compound, space group, method, remark, result, experiment
orthorhombic Bi₂BeV₂O₉, Cmc2₁, HSE06, -, calculated least direct gap 2.23 eV; calculated band gap with spin-orbit coupling 2.05 eV, -
monoclinic Na₂BiTaO₆, P2₁/c, HSE06, -, calculated least direct gap 2.84 eV; calculated band gap with spin-orbit coupling 2.88 eV, -
monoclinic Sc₂Hf₃N₆, C2/m, HSE06, -, calculated least direct gap 2.13 eV; calculated band gap with spin-orbit coupling 1.38 eV, -
CaIn2As2, R-3m, HSE06, -, calculated least direct gap 0.38 eV; calculated band gap with spin-orbit coupling 0.36 eV, -
cubic Ag₃AuTe₂, I4₁32, HSE06, -, calculated least direct gap 0.59 eV, "band gap 0.58 eV (cubic petzite, powder, 300 K, UV-Vis-NIR diffuse reflectance)"
tetragonal DyPaO₄, I4₁/a, HSE06, 4f levels left out, calculated least direct gap 4.78 eV, -
CuPtO3, P-1, r²SCAN+U, -, calculated least direct gap 1.28 eV, -
monoclinic HfH₂TeO₆, Cm, r²SCAN+D4, -, calculated least direct gap 3.07 eV, -
orthorhombic La₃AlSe₆, Cmc2₁, HSE06, -, calculated least direct gap 2.62 eV; calculated band gap with spin-orbit coupling 2.59 eV, -
NaBaMg2Cl7, Imma, HSE06, -, calculated least direct gap 6.38 eV; calculated band gap with spin-orbit coupling 6.23 eV, -
Zn2PbSi6As8, P4332, HSE06, -, calculated least direct gap 1.23 eV; calculated band gap with spin-orbit coupling 1.02 eV, -
Ca3IrO6, R-3, HSE06, -, calculated least direct gap 2.25 eV; calculated band gap with spin-orbit coupling 2.06 eV, -
Zn2InNbN4, I-42m, HSE06, -, calculated least direct gap 3.26 eV; calculated band gap with spin-orbit coupling 3.04 eV, -
trigonal K₃V₅O₁₄, P31m, HSE06, -, calculated least direct gap 3.61 eV, -
monoclinic Ga₂S₃, Cc, r2SCAN, -, calculated least direct gap 2.44 eV, band gap 3.2 eV
orthorhombic ScAl₃C₃, Pnma, HSE06, -, calculated least direct gap 1.00 eV, -
trigonal Ca₄O₂(CO₄), P-3, r2SCAN, -, calculated least direct gap 2.16 eV, -
triclinic Mg₄ZrN₄, P-1, HSE06, -, calculated least direct gap 2.54 eV; calculated band gap with spin-orbit coupling 2.41 eV, -
orthorhombic Ga₇P₇H₃Cl₃, Pmn2₁, HSE06, -, calculated least direct gap 2.62 eV; calculated band gap with spin-orbit coupling 2.61 eV, -
orthorhombic La₂ThTiO₇, Cmcm, HSE06, -, calculated least direct gap 4.59 eV; density 7.27 g/cm³; energy above competing phases 100 meV/atom, -
orthorhombic Ga₂BAs₃, Cmc2₁, HSE06, -, calculated least direct gap 1.52 eV; calculated band gap with spin-orbit coupling 1.42 eV, -
LaYI2Cl4, R32, HSE06, -, calculated least direct gap 4.70 eV; density 2.83 g/cm³; energy above competing phases 35 meV/atom, -
tetragonal GaVO₄, I-4, r²SCAN+U, -, calculated least direct gap 4.06 eV, -
monoclinic NaBiNiTeO₆, Pc, HSE06, -, calculated least direct gap 3.98 eV; density 7.17 g/cm³; energy above competing phases 47 meV/atom, -
tetragonal Mg₂SnO₄, P4₁22, HSE06, -, calculated least direct gap 4.90 eV; calculated band gap with spin-orbit coupling 4.79 eV, -
tetragonal ordered Ba₀.₈Sr₀.₂O₂, I4/m, HSE06, -, calculated least direct gap 3.95 eV; calculated band gap with spin-orbit coupling 3.94 eV, -
tetragonal BaSr₂Fe₂O₆, I4/mmm, r²SCAN+U, -, calculated least direct gap 2.10 eV, -
orthorhombic Cs₂La₃BiTe₄, Immm, r²SCAN+rVV10, -, calculated least direct gap 1.19 eV, -
orthorhombic In₂SiSe₄, I222, HSE06, -, calculated least direct gap 2.31 eV; calculated band gap with spin-orbit coupling 1.94 eV, -
tetragonal K₃MoO₅, P4/nmm, r²SCAN+U, -, calculated least direct gap 1.94 eV, -
tapiolite FeTa₂O₆, -, r²SCAN+U, -, calculated least direct gap 2.14 eV, -
tetragonal Mg₄ThN₄, I4/m, HSE06, -, calculated least direct gap 2.17 eV; calculated band gap with spin-orbit coupling 1.89 eV, -